[DFT-LDA] CsCl-type CsI in Pm-3m, at 2 GPa: bulk modulus = 27 GPa [experiment: CsI (Pm-3m) at ambient pressure: bulk modulus 12.6 GPa]
[DFT (PBEsol)] TlSe-type TlInTe2, under an applied pressure of 4.5 GPa: volume = 28 Å³ per atom [experiment: TlInTe2 (I4/mcm) at ambient pressure: volume 32.38 Å³/atom (diffraction)]
[HSE06 hybrid DFT] tetragonal Cd3Ir2Ag in P4/mmm: bulk modulus = 129 GPa
[HSE06 hybrid DFT] rhombohedral In2Al2P3Sb in R3m, +2% biaxial strain in (11-20), no Poisson relaxation: calculated band gap = 0.9 eV